Calculated properties

CdZn3O4, sheet
functional: DFT (PBEsol)
mean NN distance: 1.981 Å
separation of the outermost nuclei along the surface normal: 1.245 Å
a-axis lattice constant: 4.084 Å
unit-cell parameter b: 7.566 Å
average distance from the Zn site to its 4 nearest neighbors: 2.027 Å

FeCuZnAl (P4mm), at 8 GPa
functional: DFT (PBE)
a-axis lattice constant: 2.671 Å
unit-cell edge length c: 6.862 Å
crystal density: 7.181 g/cm³
mean NN distance: 2.541 Å
average distance from the Fe site to its 12 nearest neighbors: 2.585 Å

high quartz (silicon dioxide), +1% axial strain in the [0001] direction
functional: PBE+D3
strain-induced change in total energy: 0.429 meV atom⁻¹
stress along the uniaxial loading direction (positive for tension): 1.008 GPa

MnP-type platinum silicide
functional: DFT (r2SCAN)
a-axis lattice constant: 5.620 Å
unit-cell parameter b: 3.614 Å
unit-cell edge length c: 5.946 Å
crystal density: 12.27 g/cm³
mean NN distance: 2.418 Å
shortest Pt–X distance (X any atom): 2.418 Å
experimental value: a = 5.595, b = 3.603, c = 5.932 Å (diffraction, on the paper's own axes), density 12.394 g/cm³ (MnP type, X-ray density)

SrLa (Cmmm)
functional: AM05
volume: 41.8 Å³ per atom

titanium aluminum carbide 312 (#194), +3% [0001] uniaxial strain, lateral dimensions fixed
functional: DFT (PBE)
average DOS within approximately ±0.4 eV of the Fermi level: 0.352 states/eV per atom
strain-induced change in total energy: 8.993 meV atom⁻¹
stress along the uniaxial loading direction (positive for tension): 8.098 GPa

ZnGeO2 (#36)
functional: TASK
electron band mass: 0.36 m_e

Sn2WMoSe8 (#44)
functional: r2SCAN+rVV10
volume: 23.2 Å³ per atom

WReO6 (P4/mmm)
functional: PET-MAD-S 1.6 (machine-learned potential)
volume: 13.4 Å³ per atom

B11 TiAg (#129), biaxially strained by -0.8% in the (110) plane
functional: DFT (r2SCAN)
average DOS within approximately ±0.2 eV of the Fermi level: 0.378 states/eV per atom
Fermi velocity averaged over the Fermi surface: 4.587 10⁵ m/s
strain-induced change in total energy: 0.924 meV atom⁻¹
mean in-plane stress σ∥ (positive = tensile): -0.999 GPa

rhodochrosite (manganese(II) carbonate), biaxially strained by -3% in the (0001) plane
functional: PBE+U
net spin moment: 0.00 μB per atom

Mg4Zn3O7 (#160)
functional: MACE-MPA-0 (machine-learned potential)
Debye temperature (elastic): 633.5 K

MgCdW2O6 (#31), biaxially strained by -1.2% in the (010) plane
functional: DFT (PBEsol)
longest Mg bond length in the first coordination shell: 2.465 Å
ε⊥ (normal to the (010) plane): 1.362 %

C49 titanium disilicide, +1.5% [010] uniaxial strain, lateral dimensions fixed
functional: DFT (PBEsol)
average DOS within approximately ±0.2 eV of the Fermi level: 0.265 states/eV per atom
strain-induced change in total energy: 1.779 meV atom⁻¹
stress along the uniaxial loading direction (positive for tension): 3.003 GPa

InGa3N4 (#8), biaxially strained by -1% in the (100) plane
functional: DFT (PBE)
longest Ga bond length in the first coordination shell: 2.033 Å
ε⊥ (normal to the (100) plane): 0.521 %

WMo3N4 (#164), (0001)-plane biaxial strain: +2%, cell clamped out of plane
functional: DFT (PBEsol)
average DOS within approximately ±0.2 eV of the Fermi level: 0.389 states/eV per atom
strain-induced change in total energy: 21.70 meV atom⁻¹
mean in-plane stress σ∥ (positive = tensile): 16.31 GPa

ScGa2N3 (#8)
functional: PET-MAD-S 1.6 (machine-learned potential)
remark: without LO-TO splitting
top zone-centre optical mode: 713 1/cm

TiSi2O6 (#5), same cell size and shape as Si2GeO6
functional: rev-vdW-DF2
remark: doubtful
electron band mass: 4.58 m_e

Sr2TiSnO6 (#225), -1.6% axial strain in the [110] direction
functional: DFT (PBE)
strain-induced change in total energy: 2.509 meV atom⁻¹
stress along the uniaxial loading direction (positive for tension): -3.750 GPa

Sr2ZrTaO6 (P4/mmm), on the lattice of Sr2ZrVO6
functional: DFT (PBEsol)
mean NN distance: 2.148 Å
average distance from the Ta site to its 6 nearest neighbors: 1.984 Å

WNi (R-3m)
functional: PET-OMat-S (machine-learned potential)
volume: 13.8 Å³ per atom

dicobalt silicide (#194), same cell size and shape as Pd2Si
functional: DFT (PBE)
calculated E_gap: 0.00 eV
experimental value: unstrained Co2Si (Pnma): band gap 0 eV (metallic, no gap)

SnS, sheet
functional: DFT (PBE)
average in-plane Young's modulus of the sheet: 23.94 N/m

MgHf2O5 (Cmcm), +2.25% uniaxial strain along [001], other dimensions held
functional: DFT (PBEsol)
mean NN distance: 2.016 Å
shortest Mg nearest-neighbour distance: 2.017 Å
longest Mg bond length in the first coordination shell: 2.313 Å